With HISS, we obtain for Sr2AuAg (P4/mmm) an elastic stiffness coefficient c13 of 19.38 GPa, an elastic stiffness coefficient c33 of 46.61 GPa, an elastic stiffness coefficient c44 of 14.69 GPa, a Poisson's ratio (Hill) of 0.280, a vL (polycrystal) of 2.765 km s⁻¹ and a speed of sound (shear waves, polycrystal) of 1.527 km s⁻¹.

With PET-MAD-S 1.6 (machine-learned potential), we obtain for InSeS (P2_1/c, monoclinic) an E_form of -0.54 eV per atom.

Measurements on unstrained WNiO4 (P2/c) find an ordered moment of 2.25 μB (single crystal, for Ni, single-crystal neutron diffraction). With PBEsol, we obtain for WNiO4 (P2/c, monoclinic) (-1% equibiaxial strain in (001)) (remark: not the ground state) a largest local spin magnetic moment μ_spin of 1.518 μ_B, an energy difference ΔE with respect to the unstrained lattice of 1.960 meV/atom and a mean in-plane stress σ∥ (positive = tensile) of -3.043 GPa.

Calculations on stannite-type InZn2CuS4 (+2.4% axial strain along [110] at fixed cross-section) with TASK yield a theoretical minimum direct band gap of 1.704 eV.

With r²SCAN, we obtain for Si3C2Ge (I-4m2, tetragonal) an E_form of 0.14 eV per atom.

Calculations on AlGaN2 (R-3m, rhombohedral) (+1.5% uniaxial deformation along [0001]) with SCAN+rVV10 yield an atomic volume of 8.9 A^3/atom.

Calculations on Y4GaInAs6 (Cm, monoclinic) with PBEsol yield an atomic volume of 27.8 A^3/atom.

With PBEsol, we obtain for Hg2SiGeSe2 (Pc) an ω_max(Γ) of the simulation cell of 274.6 1/cm.

Calculations on Ru2LaGeSi (I4mm, tetragonal) (at the lattice parameters of LaCo2GeSi) with r²SCAN yield a phonon-limited basal-plane resistivity at 300 K of 24.67 μΩ cm, a 300 K lattice-scattering resistivity along c of 13.16 μΩ cm, an electron-phonon coupling constant λ of 0.324 and an electron mean free path at 300 K of 7.732 nm.

With PBEsol, we obtain for Al3GaP3As (P3m1, trigonal) a static k value of 11.4.

With WC, we obtain for Au2YMg2 (I4/mmm, tetragonal) a theoretical band-gap energy of 0.00 eV.

With PBEsol, we obtain for LuKO2 (P6_3/mmc, hexagonal) an orientationally averaged effective hole mass (harmonic average) of 1.210 m_e, an isotropic shear modulus μ (Hill approximation) of 56.56 GPa, a VRH Young's modulus of 141.0 GPa, an elastic stiffness coefficient c11 of 212.8 GPa and an elastic stiffness coefficient c12 of 56.86 GPa.